Computed values

Mg2GeS4 (space group P-3m1), on the lattice of Mg2SiS4 by MACE-MPA-0 (machine-learned potential) => shear modulus (Hill average) 25.98 GPa, Young's modulus (Hill average) 68.56 GPa, elastic constant C11 88.69 GPa, elastic constant C12 48.44 GPa, elastic constant C13 40.72 GPa, elastic constant C33 141.0 GPa
Y3AsO6 (space group R-3) by MACE-MPA-0 (machine-learned potential) => shear modulus (Hill average) 49.41 GPa, Young's modulus (Hill average) 131.8 GPa, elastic constant C11 220.2 GPa, elastic constant C12 97.71 GPa, elastic constant C13 103.1 GPa, elastic constant C33 154.8 GPa
Sr2PtAg (space group R3m) by PET-MAD-S 1.6 (machine-learned potential) => shear modulus (Hill average) 13.60 GPa, Young's modulus (Hill average) 36.19 GPa, elastic constant C11 77.12 GPa, elastic constant C12 53.26 GPa, elastic constant C13 14.82 GPa, elastic constant C33 38.85 GPa
TiCo2NiSi5 (space group P3m1) by MACE-MPA-0 (machine-learned potential) => shear modulus (Hill average) 53.24 GPa, Young's modulus (Hill average) 144.2 GPa, elastic constant C11 246.7 GPa, elastic constant C12 121.7 GPa, elastic constant C13 119.5 GPa, elastic constant C33 267.5 GPa
Ni3Fe2Co (space group Cm) by MACE-MPA-0 (machine-learned potential) => shear modulus (Hill average) 80.19 GPa, Young's modulus (Hill average) 209.4 GPa, Poisson's ratio (Hill average) 0.306, longitudinal speed of sound in a polycrystal 5.822 km/s, transverse speed of sound in a polycrystal 3.079 km/s, elastic Debye temperature 456.0 K
Pt5Cu (space group P-6m2) by SevenNet-0 (machine-learned potential) => shear modulus (Hill average) 47.39 GPa, Young's modulus (Hill average) 133.0 GPa, elastic constant C11 309.0 GPa, elastic constant C12 204.4 GPa, elastic constant C13 178.7 GPa, elastic constant C33 313.7 GPa
IrCu2Ni (space group I4/mmm) by PET-OMat-S (machine-learned potential) => shear modulus (Hill average) 59.13 GPa, Young's modulus (Hill average) 160.8 GPa, elastic constant C11 233.5 GPa, elastic constant C12 180.3 GPa, elastic constant C13 165.5 GPa, elastic constant C33 234.6 GPa
BaCoRh4P2 (space group Immm) by PET-OMat-S (machine-learned potential) => shear modulus (Hill average) 59.76 GPa, Young's modulus (Hill average) 156.2 GPa, Poisson's ratio (Hill average) 0.307, longitudinal speed of sound in a polycrystal 4.974 km/s, transverse speed of sound in a polycrystal 2.625 km/s, elastic Debye temperature 346.5 K
Au5ScS4 (space group P-1) by PET-MAD-S 1.6 (machine-learned potential) => shear modulus (Hill average) 16.96 GPa, Young's modulus (Hill average) 46.61 GPa, Poisson's ratio (Hill average) 0.374, longitudinal speed of sound in a polycrystal 3.045 km/s, transverse speed of sound in a polycrystal 1.365 km/s, elastic Debye temperature 165.8 K
HfPo (space group P63/mmc) by PET-MAD-S 1.6 (machine-learned potential) => shear modulus (Hill average) 48.72 GPa, Young's modulus (Hill average) 122.9 GPa, elastic constant C11 139.7 GPa, elastic constant C12 42.16 GPa, elastic constant C13 55.25 GPa, elastic constant C33 201.1 GPa
Cu2HgSiS3Se (space group Cm) by r²SCAN => shear modulus (Hill average) 28.91 GPa, Young's modulus (Hill average) 76.93 GPa, Poisson's ratio (Hill average) 0.331, longitudinal speed of sound in a polycrystal 4.555 km/s, transverse speed of sound in a polycrystal 2.291 km/s
PdSnSe4 (space group C2/m), starting from the P-1 structure by r2SCAN+rVV10 => shear modulus (Hill average) 23.65 GPa, Young's modulus (Hill average) 60.25 GPa, energy relative to the C2/m structure 0.00 meV/atom, Poisson's ratio (Hill average) 0.274
ZnAl4P4S (space group R3m) by SevenNet-0 (machine-learned potential) => shear modulus (Hill average) 30.48 GPa, Young's modulus (Hill average) 81.21 GPa, elastic constant C11 124.9 GPa, elastic constant C12 60.49 GPa, elastic constant C13 54.31 GPa, elastic constant C33 138.9 GPa
Fe6GaCd (space group P4/mmm) by PBEsol (remark: doubtful: the cell is unstable against strain in DFT) => shear modulus (Hill average) 55.32 GPa, Young's modulus (Hill average) 149.5 GPa, elastic constant C11 194.8 GPa, elastic constant C12 160.8 GPa, elastic constant C13 156.8 GPa, elastic constant C33 178.1 GPa
LaLuO3 (lanthanum lutetium oxide) (space group Imma) by MACE-MPA-0 (machine-learned potential) => shear modulus (Hill average) 63.44 GPa, Young's modulus (Hill average) 164.5 GPa, Poisson's ratio (Hill average) 0.296, longitudinal speed of sound in a polycrystal 5.199 km/s, transverse speed of sound in a polycrystal 2.797 km/s, elastic Debye temperature 378.5 K
Cs2PbF6 (space group Fm-3m) by SevenNet-l3i5 (machine-learned potential) => shear modulus (Hill average) 4.75 GPa, Young's modulus (Hill average) 12.73 GPa, elastic constant C11 19.17 GPa, elastic constant C12 10.40 GPa, elastic constant C44 5.01 GPa, Poisson's ratio (Hill average) 0.341
Y2IrPd3 (space group R-3m) by PET-OMat-S (machine-learned potential) => shear modulus (Hill average) 48.16 GPa, Young's modulus (Hill average) 128.8 GPa, elastic constant C11 199.1 GPa, elastic constant C12 105.3 GPa, elastic constant C13 87.79 GPa, elastic constant C33 228.8 GPa
Sr2Au2Bi (space group P4/mbm) by MACE-MPA-0 (machine-learned potential) => shear modulus (Hill average) 16.28 GPa, Young's modulus (Hill average) 42.81 GPa, energy relative to the Cmmm structure 26.62 meV/atom, Poisson's ratio (Hill average) 0.315, longitudinal speed of sound in a polycrystal 2.626 km/s, transverse speed of sound in a polycrystal 1.366 km/s
MnPdPt2Ni2 (space group P2/m) by PET-OMat-S (machine-learned potential) => shear modulus (Hill average) 64.08 GPa, Young's modulus (Hill average) 152.3 GPa, highest zone-centre vibration of the computed cell 262.5 cm⁻¹, Poisson's ratio (Hill average) 0.189, longitudinal speed of sound in a polycrystal 3.518 km/s, transverse speed of sound in a polycrystal 2.179 km/s
HfTi4C4P (space group I4/mmm) by MACE-MPA-0 (machine-learned potential) => shear modulus (Hill average) 140.9 GPa, Young's modulus (Hill average) 339.8 GPa, elastic constant C11 365.0 GPa, elastic constant C12 135.7 GPa, elastic constant C13 57.15 GPa, elastic constant C33 503.8 GPa
MgRuPtIn (space group P4/mmm) by SevenNet-0 (machine-learned potential) (remark: doubtful: it relaxed to a cell whose proportions differ from the given one's by over 8%) => shear modulus (Hill average) 32.71 GPa, Young's modulus (Hill average) 90.80 GPa, elastic constant C11 178.3 GPa, elastic constant C12 88.42 GPa, elastic constant C13 132.0 GPa, elastic constant C33 167.7 GPa
AgCuPdSn (space group Pmmm) by PET-OMat-S (machine-learned potential) => shear modulus (Hill average) 30.49 GPa, Young's modulus (Hill average) 83.67 GPa, Poisson's ratio (Hill average) 0.372, longitudinal speed of sound in a polycrystal 3.894 km/s, transverse speed of sound in a polycrystal 1.758 km/s, elastic Debye temperature 231.0 K
YMnCuSb2 (space group I-4m2) by SevenNet-0 (machine-learned potential) (remark: not the ground state) => shear modulus (Hill average) 8.48 GPa, Young's modulus (Hill average) 24.34 GPa, elastic constant C11 86.67 GPa, elastic constant C12 72.18 GPa, elastic constant C13 51.98 GPa, elastic constant C33 63.97 GPa
Ca2MgPd4Ga3 (space group P-4m2) by PET-OMat-S (machine-learned potential) => shear modulus (Hill average) 16.67 GPa, Young's modulus (Hill average) 46.45 GPa, elastic constant C11 78.08 GPa, elastic constant C12 61.06 GPa, elastic constant C13 75.72 GPa, elastic constant C33 108.7 GPa
Cs2NiF5 (space group P4/mmm) by PBEsol => shear modulus (Hill average) 14.48 GPa, Young's modulus (Hill average) 36.54 GPa, largest spin moment on one atom 0.586 μB, Poisson's ratio (Hill average) 0.261, longitudinal speed of sound in a polycrystal 3.239 km/s, transverse speed of sound in a polycrystal 1.841 km/s
SrZrIrAl (space group F-43m) by MACE-MPA-0 (machine-learned potential) => shear modulus (Hill average) 21.07 GPa, Young's modulus (Hill average) 59.89 GPa, elastic constant C11 175.8 GPa, elastic constant C12 101.7 GPa, elastic constant C44 14.18 GPa, Poisson's ratio (Hill average) 0.421
CaCdOS (space group P6_3mc), constrained to the CaZnOS lattice by MACE-MPA-0 (machine-learned potential) => shear modulus (Hill average) 22.66 GPa, Young's modulus (Hill average) 63.56 GPa, elastic constant C11 154.9 GPa, elastic constant C12 93.65 GPa, elastic constant C13 91.25 GPa, elastic constant C33 124.5 GPa
BaIrRh2In4 (space group R-3m) by PET-OMAD-S (machine-learned potential) => shear modulus (Hill average) 37.75 GPa, Young's modulus (Hill average) 96.15 GPa, elastic constant C11 165.5 GPa, elastic constant C12 69.28 GPa, elastic constant C13 37.67 GPa, elastic constant C33 77.09 GPa
GaB2As2Sb (space group Imm2) by PET-OMat-S (machine-learned potential) => shear modulus (Hill average) 48.41 GPa, Young's modulus (Hill average) 122.1 GPa, Poisson's ratio (Hill average) 0.261, Vickers hardness (empirical estimate) 7.311 GPa, longitudinal speed of sound in a polycrystal 5.210 km/s, transverse speed of sound in a polycrystal 2.962 km/s
SrAgIn (space group P-62m) by PET-MAD-S 1.6 (machine-learned potential) => shear modulus (Hill average) 19.80 GPa, Young's modulus (Hill average) 50.75 GPa, elastic constant C11 59.37 GPa, elastic constant C12 20.61 GPa, elastic constant C13 32.93 GPa, elastic constant C33 58.26 GPa
GaSb (gallium antimonide) (space group Cmcm) by PET-MAD-S 1.6 (machine-learned potential) => shear modulus (Hill average) 22.52 GPa, Young's modulus (Hill average) 56.10 GPa, energy relative to the wurtzite structure 270.5 meV/atom, Poisson's ratio (Hill average) 0.246, longitudinal speed of sound in a polycrystal 3.168 km/s, transverse speed of sound in a polycrystal 1.839 km/s [lab value: GaSb (F-43m): shear modulus = 34.2 GPa (isotropic average of measured elastic constants), Poisson's ratio = 0.248 (isotropic average of measured elastic constants), longitudinal speed of sound = 4.3 km/s, transverse speed of sound = 2.52 km/s; GaSb (sphalerite, F-43m): Young's modulus = 76 GPa]
Cd2Zn3S3Se2 (space group R3m) by SevenNet-l3i5 (machine-learned potential) => shear modulus (Hill average) 18.29 GPa, Young's modulus (Hill average) 49.56 GPa, elastic constant C11 81.09 GPa, elastic constant C12 45.73 GPa, elastic constant C13 38.90 GPa, elastic constant C33 102.5 GPa